We ran r²SCAN on VFeB (Pmma) and found that its volume is 9 Å³ per atom. When Cu6NiGeS8 (F-43m) is calculated with r²SCAN, the volume is 17 Å³ per atom. When Ca₈PtSn₂ (C2/m, no. 12) is calculated with r²SCAN, the volume is 31 Å³ per atom. We ran r²SCAN on Ba₃Th₂NpN₆ (C2/m, no. 12) and found that its volume is 19 Å³ per atom. When Pu₂Ir₃Si (R-3m, no. 166) is calculated with r²SCAN, the volume is 17 Å³ per atom. When La2AgGa10 (I4/mmm) is calculated with r²SCAN, the volume is 20 Å³ per atom. We ran r²SCAN on Rb₇N₁₂Cl (R-3, no. 148) and found that its volume is 21 Å³ per atom. When C12H8CdN4O2 (P21/c) is calculated with r²SCAN+rVV10, the volume is 11 Å³ per atom. We ran r²SCAN+U on CaCrO₃ (P-1, no. 2) and found that its volume is 12 Å³ per atom. Experimentally, Gd3ReO8 (P21/c) has a volume of 12.50 Å³/atom (diffraction). We ran r²SCAN on Gd3ReO8 (P21/c) and found that its volume is 13 Å³ per atom. We ran r²SCAN+rVV10 on Cs₂Au₂UTe₄ (C2/m, no. 12) and found that its volume is 37 Å³ per atom. We ran r²SCAN on La₂Au₄GaAl₃ (P-4m2, no. 115) and found that its volume is 21 Å³ per atom. When Cs₂LaCeSe₄ (P-3m1, no. 164) is calculated with r²SCAN+rVV10, the volume is 35 Å³ per atom. When Ba₃Sr₂Au₃ (Cm, no. 8) is calculated with r²SCAN, the volume is 45 Å³ per atom. When BaSr₂CaAu (P4/mmm, no. 123) is calculated with r²SCAN, the volume is 46 Å³ per atom. We ran r²SCAN on Au₅InSb₂ (P2₁/m, no. 11) and found that its volume is 22 Å³ per atom.